## rock-salt barium monoxide
LAK results
TO phonon at Γ: 107 cm⁻¹
experiment: zone-centre TO phonon = 4.32 THz (rock salt, 300 K, inelastic neutron scattering)

## CsCl-type LaAg
HSE06 results
volume: 28.3 Å³ per atom
experiment: volume = 26.58 Å³/atom (diffraction)

## szomolnokite (FeSO<sub>4</sub>·H<sub>2</sub>O)
BEEF-vdW results
isotropic shear modulus: 23.2 GPa
isotropic Young's modulus: 59.3 GPa
isotropic Poisson's ratio: 0.278
elastic constant C11: 95.5 GPa
elastic constant C12: 48.3 GPa
elastic constant C13: 24.8 GPa

## orthorhombic sodium osmium oxide NaOsO<sub>3</sub> (Pnma, #62)
HSE06 results
computed band gap: 1.73 eV
experiment: band gap = 0.1 eV (extrapolated to 0 K, by optical conductivity)

## orthorhombic intermetallic LaPt (Cmcm, #63)
MS2 results
volume: 24.5 Å³ per atom

## monoclinic As2 K3 S8 Sm1 (C2/c, #15)
revPBE results
formation energy: -0.89 eV per atom

## rhombohedral antimony tritelluride (R-3m, #166)
BLYP results
remark: it relaxed far from the starting structure
static dielectric constant: 176.0
experiment: static permittivity = 168 (in the basal plane)

## tetragonal thulium nickel borocarbide (I4/mmm, #139)
rev-vdW-DF2 results
lattice constant a: 3.479 Å
lattice constant c: 10.467 Å
experiment: a = 3.487, c = 10.586 Å (295 K, neutron diffraction)